First-principles data

Crystal & Symmetry & Case & expt. & Theory & Remark & Computed band gap [eV] \\
\hline
zinc-blende InSb & - & under uniaxial strain of +1% in the [001] direction & unstrained InSb (cubic, F-43m): band gap = 0.18 eV (300 K) & LAK & - & 0.0 \\
GaAl$_{2}$Sb$_{3}$ & P3m1 & - & - & GW (G0W0@PBE) & - & 1.1 \\
TiSTe & - & 2D slab, in-plane strain: +2%, biaxial & - & DFT (r2SCAN) & doubtful: so small a gap may close between the k-points & 0.1 \\
MgHfAs$_{2}$ & I$\bar{4}$2d & - & - & DFT (PBE) & - & 1.2 \\
ordered Ge$_{0.375}$Si$_{0.625}$ & Pmm2 & +1.5% (001) biaxial strain & - & hybrid DFT (HSE06) & doubtful: the step to a band edge, which was taken from another method's bands, may not hold here & 0.9 \\
HgBe$_{3}$S$_{2}$Se$_{2}$ & P3m1 & - & - & HSE06@PBE & - & 2.4 \\
ordered GeS$_{0.5}$Se$_{0.5}$ & P2$_{1}$/m & - & GeS0.5Se0.5 (alloy, Pnma): band gap = 1.28 eV (optical absorption) & HSE06@PBE & - & 1.4 \\
ordered Mg$_{0.25}$Cd$_{0.75}$O & P3m1 & - & - & DFT-LDA & doubtful: the gap is so narrow that the bands may be crossed or inverted & 0.1 \\